Calculated properties

orthorhombic MgZn₂O₃ (Imm2) was studied in HSE06@PBE, where its calculated bandgap equals 3.26 eV. Measurements on MgZn2O3 (alloy, P63mc) find a band gap of 3.99 eV (film, optical transmission).

Within optB88-vdW, a rhombohedral ordered PbTe₀.₅S₀.₅(112̄0) slab (R3̄m) (4.4 Å film) is found to have an E_vac − E_CBM of 3.37 eV.

Within DFT (LDA), orthorhombic Hf₂TiVN₄ (Cmmm) is found to have an electronic density of states near the Fermi level (within about 0.4 eV) of 0.503 states/eV per atom, a spin polarisation in the vicinity of the Fermi level of 2.42 % and a maximum local spin moment of 0.515 μB.

an orthorhombic TiAl₂(100) slab (Cmmm) (11.8 Å film) was studied in DFT-PBE, where its mean nearest-neighbour (NN) spacing equals 2.749 Å, its film thickness t from the outermost nuclear positions equals 10.03 Å and its shortest interatomic contact equals 2.721 Å.

WMoSSe3 (Cm) was studied in DFT-PBE, where its calculated min. direct gap equals 1.290 eV.

Within hybrid DFT (HSE06), a sheet of WSSe (P-3m1) (1 layer) (remark: doubtful: the step to a band edge, which was taken from another method's bands, may not hold here) is found to have an IP of 6.18 eV.

The (100) surface of KLaHf2O6 (Imm2) (11.7 Å film) was studied in DFT-PBEsol, where its E_vac − E_CBM equals 2.18 eV.

Within DFT (LDA), an orthorhombic Cd₂HgSeTe₂(010) slab (Imm2) (4.6 Å film) (remark: doubtful: it includes the strain energy of another functional's geometry) is found to have a γ_surf of 0.34 J/m².

Within LAK, monoclinic ordered WSe₁.₅Te₀.₅ (C2/m) (remark: doubtful: it includes the strain energy of another functional's geometry) is found to have an E_f of -0.33 eV atom⁻¹.

Within DFT-PBE, a cubic Pd₃In(111) slab (Pm3̄m) (9.1 Å film) (remark: doubtful: it includes the strain energy of another functional's geometry) is found to have a γ_surf of 1.02 J/m².

Within DFT-PBE, Va(N)× in tetragonal GeSi₂N₄ (I4̄2d) (28-atom cell, from the pure elements) is found to have a ΔEf of 4.04 eV.

Cr(Mo) (site 1 of 2) in hexagonal MoN (P6₃/mmc) (1 in 16) was studied in DFT (r2SCAN) (remark: doubtful: it includes the strain energy of another functional's geometry), where its substitutional energy equals 0.34 eV.

Oᵢ× in orthorhombic Y₄SeSTe₄ (Imm2) (30-atom cell, from the pure elements) was studied in DFT (LDA), where its ΔEf equals -5.06 eV.

monoclinic ordered Ga₀.₂₅Al₀.₇₅N (Cm) was studied in DFT-PBEsol, where its length of lattice vector a equals 11.45 Å, its cell parameter along the b axis equals 3.130 Å, its c equals 5.417 Å, its volumetric mass density equals 4.013 g/cm³, its mean nearest-neighbour (NN) spacing equals 1.898 Å and its angle between the a and c axes of the conventional cell equals 118.2 °.

Within MACE-MPA-0 (machine-learned potential), the (100) surface of Y3Ag2 (P4/mbm) (4.2 Å film) is found to have a γ_surf of 0.95 J/m².

Within DFT-PBE, a hexagonal Mg₅In(101̄0) slab (P6̄2m) (9.6 Å film) is found to have a γ_surf of 0.70 J/m².

Within DFT-PBEsol, rhombohedral LaYAl₂O₆ (R32) is found to have a volumetric mass density of 5.998 g/cm³, a mean nearest-neighbour (NN) spacing of 1.983 Å, a length of lattice vector a of 5.309 Å, a c of 12.85 Å, an Y–neighbour distance averaged over the 3 closest atoms of 2.275 Å and a La–neighbour distance averaged over the 3 closest atoms of 2.392 Å.

Within PET-OMat-S+D3(BJ) (machine-learned potential), In3GaSe4 (P21/m) is found to have a shear modulus (VRH average) of 15.36 GPa, an aggregate Young's modulus Y (VRH) of 39.18 GPa and a Voigt-Reuss-Hill Poisson ratio ν_VRH of 0.275.

Within optB86b-vdW, monoclinic ordered GaTe₀.₅Se₀.₅ (Cm) is found to have a calculated min. direct gap of 0.984 eV. Experimentally, GaTe0.5Se0.5 (alloy, monoclinic, C2/m) has a band gap of 1.8 eV (nanostructure, photoluminescence).

Within DFT (r2SCAN), As(Se) in trigonal Sn₂CdSeTe₂ (P3m1) (1 in 4) is found to have a length of lattice vector a of 4.342 Å, a c of 10.62 Å, an avg. dopant–NN distance (6 neighbors) of 2.894 Å and a relative change in volume per atom of -1.324 %.

Va(Si)× (site 1 of 2) in monoclinic ordered Ge₁.₅Si₁.₅N₄ (C2) (28-atom cell) was studied in DFT-PBE, where its average displacement of first-nearest-neighbor atoms away from the defect site equals 0.095 Å and its maximum host-atom displacement Δr_max equals 0.199 Å.

Within DFT-PBEsol, an orthorhombic BaZrGe₂(100) slab (Pmn2₁) (5.8 Å film) is found to have an electronic density of states near the Fermi level (within about 0.2 eV) of 0.484 states/eV per atom.

Within DFT-PBEsol, a tetragonal Fe₂CoNi(110) slab (P4/mmm) (8.1 Å film) (remark: doubtful: the cells may differ in a second way, such as a distortion that only some of them made, so their differences needn't come from the stated change) is found to have an E_vac − EF of 4.87 eV.

Within DFT (LDA), an orthorhombic Rb₂PtS₂(100) slab (Immm) (7.4 Å film) is found to have an E_vac − EF of 3.14 eV.

Within DFT (r2SCAN), Va(O)× (site 3 of 6) in orthorhombic ordered Zr₀.₇₅Hf₀.₂₅O₂ (Pmm2) (24-atom cell) is found to have a calculated maximum gap around the Fermi energy of 2.864 eV and a calculated gap between the highest occupied and lowest unoccupied levels of 1.180 eV.

Va(Fe)× (site 1 of 3) in tetragonal Fe₇Co (I4/mmm) (under -2.4% of biaxial strain in the (001) plane, 32-atom cell, Co-rich) was studied in DFT-PBEsol, where its ΔEf equals 2.15 eV.

Within WC, monoclinic K₄SnSiO₆ (P2₁/m) (remark: doubtful: it includes the strain energy of another functional's geometry) is found to have an E_mix (ref. K₂SnO₃ and K₂SiO₃, both Pnma) of 35.27 meV/atom.

Within DFT-PBEsol, Va(Mo)× (site 1 of 2) in monoclinic TaWMo₂N₄ (P2/m) (32-atom cell) is found to have an electronic density of states near the Fermi level (within about 0.4 eV) of 0.390 states/eV per atom.

Within DFT (r2SCAN), rhombohedral In₄NAs₃ (R3m) is found to have an electronic density of states near the Fermi level (within about 0.2 eV) of 0.079 states/eV per atom.

a cuprite-type Ag₂O(111) slab (Pn3̄m) (8.0 Å film) was studied in HSE06+D3(BJ)-ATM, where its IP equals 5.46 eV.

Within DFT-PBEsol, Sc5InN6 (C2/m) is found to have a volume per atom of 11.4 Å³/atom.

The (0001) surface of TaMo4 (R-3m) (13.7 Å film) was studied in EAM (force field), where its γ_surf equals 2.65 J/m².